DFT results

orthorhombic Hf₂ZrTiO₈ in #35
functional: PBE
formation energy: -3.30 eV per atom

trigonal MgGeN₂ in #156, (112̄0) slab, d_slab = 9.6 Å
functional: r2SCAN
remark: doubtful: it includes the strain energy of another functional's geometry
specific surface energy: 1.26 J/m²

SnGeS₂TeSe, isolated sheet
functional: revPBE+D3
remark: doubtful: it includes the strain energy of another functional's geometry
ΔE_mix vs. isostructural 2D SnGeS₂Se₂ and 2D SnGeS₂Te₂: 14.73 meV atom⁻¹

monoclinic Si₆Sn₅Ge in #8
functional: PET-OMat-S (machine-learned potential)
shear modulus (VRH average): 36.14 GPa
Young's modulus (Voigt–Reuss–Hill average): 89.05 GPa
maximum phonon frequency at Γ (simulation cell): 437.7 1/cm
ΔH_mix relative to SiGe (Cm) and SiSn (Cm): -8.134 meV atom⁻¹
isotropic Poisson ratio (VRH): 0.232
Vickers hardness predicted by an empirical model: 5.458 GPa

orthorhombic TiNbO₄ in #65, (010) slab, d_slab = 13.6 Å
functional: CHGNet 0.3.0 (machine-learned potential)
specific surface energy: 0.33 J/m²

Li11Mg in P-6m2, neutral Mg vacancy, 48-atom cell, Li-rich
functional: MACE-MPA-0 (machine-learned potential)
formation energy: 0.73 eV

trigonal InGaAlAs₃ in #156, (112̄0) slab, d_slab = 8.2 Å
functional: PBEsol
calculated band gap: 1.04 eV

zinc-blende CdS in #216
functional: PBE
calculated band gap: 1.04 eV
experiment: band gap 2.4 eV (sphalerite)

ferroelectric orthorhombic ZrO₂, (100) slab, d_slab = 8.0 Å
functional: PBE
average nearest-neighbor distance ⟨d_NN⟩: 2.011 angstrom
extent of the slab's atomic coordinates along the surface normal: 7.369 angstrom
shortest interatomic distance: 1.981 angstrom

monoclinic Mn₄CoIr₃Si₄ in #6
functional: LDA
ρ: 10.65 g/cm³
average nearest-neighbor distance ⟨d_NN⟩: 2.349 angstrom
lattice constant a: 5.721 angstrom
cell length b: 3.741 angstrom
c-axis length: 7.051 angstrom
β angle of the conventional unit cell: 90.31 °

Ge, (110) slab, film thickness: 12.1 Å, termination: H
functional: BLYP
conduction band minimum below the vacuum level: 3.55 eV

PbBr2 in P63mc, sheet, 4 layers
functional: rev-vdW-DF2
remark: doubtful
conduction band minimum below the vacuum level: 4.49 eV

tetragonal Rb₂NiO₂ in #139
functional: PBE
lattice constant a: 4.247 angstrom
c-axis length: 13.16 angstrom
ρ: 3.660 g/cm³
average nearest-neighbor distance ⟨d_NN⟩: 2.181 angstrom
mean Rb–neighbor distance (5 nearest neighbors): 2.994 angstrom
experiment: a = 4.166, c = 13.146 Å (diffraction structure determination)

CuAu-ordered GaAlAs2 in P-4m2, neutral Ga vacancy, 32-atom cell, from the pure elements
functional: LDA
remark: doubtful: it includes the strain energy of another functional's geometry
formation energy: 3.99 eV

rhombohedral Si₂CGe in #160
functional: PBEsol
lattice constant a: 3.347 angstrom
c-axis length: 18.24 angstrom
ρ: 3.964 g/cm³
average nearest-neighbor distance ⟨d_NN⟩: 2.031 angstrom
shortest interatomic distance: 1.909 angstrom

trigonal Sc₂InAl₃N₆ in #157, (101̄0) slab, d_slab = 9.8 Å
functional: PBEsol
specific surface energy: 1.48 J/m²

hexagonal AgAuIn₂O₄ in #187
functional: r2SCAN
remark: doubtful
electronic DOS in a window of about ±0.2 eV centered on the Fermi energy: 0.036 states/eV per atom

rhombohedral La₄Mn₃Co₅Ge₄ in #160
functional: PET-OMat-S (machine-learned potential)
volume per atom: 19.1 Å3/atom

orthorhombic Sn₂Si in #74, arsenic on the tin site (next to 4 Sn), 1/20 substitution
functional: MS2
remark: doubtful: it includes the strain energy of another functional's geometry
substitutional energy: 0.18 eV

monoclinic Cd₄Mg₃ZnSe₃Te₅ in #6
functional: PW91
remark: doubtful: it includes the strain energy of another functional's geometry
ΔH_mix relative to Cd₄Zn₄Se₃Te₅ (Pm) and Cd₄Mg₄Se₃Te₅ (Pm): 8.219 meV atom⁻¹

monoclinic SnGe₃SSe₃ in #6, antimony on the selenium site (site 3 of 3), 8.33% Sb doping
functional: rev-vdW-DF2
lattice constant a: 4.445 angstrom
cell length b: 3.899 angstrom
c-axis length: 11.04 angstrom
average bond length at the dopant site (3 nearest neighbors): 2.761 angstrom
per-atom volume change ΔV/V_0: -0.104 %

hexagonal CaCdGeP₂ in #186, gold on the cadmium site, 1/6 substitution
functional: PBEsol
lattice constant a: 3.952 angstrom
c-axis length: 16.59 angstrom
average bond length at the dopant site (4 nearest neighbors): 2.437 angstrom
per-atom volume change ΔV/V_0: -1.052 %

hexagonal Co₂P in #189
functional: PET-OMat-S (machine-learned potential)
formation energy: -0.52 eV per atom
experiment: Co2P (Pnma): formation enthalpy -45 kcal/mol (298 K)

cubic Fe₃Ge in #221
functional: PBE
magnetic moment: 1.60 μB/atom
experiment: saturation moment per atom 1.65 μB (cubic L1_2 (ε1), 0 K)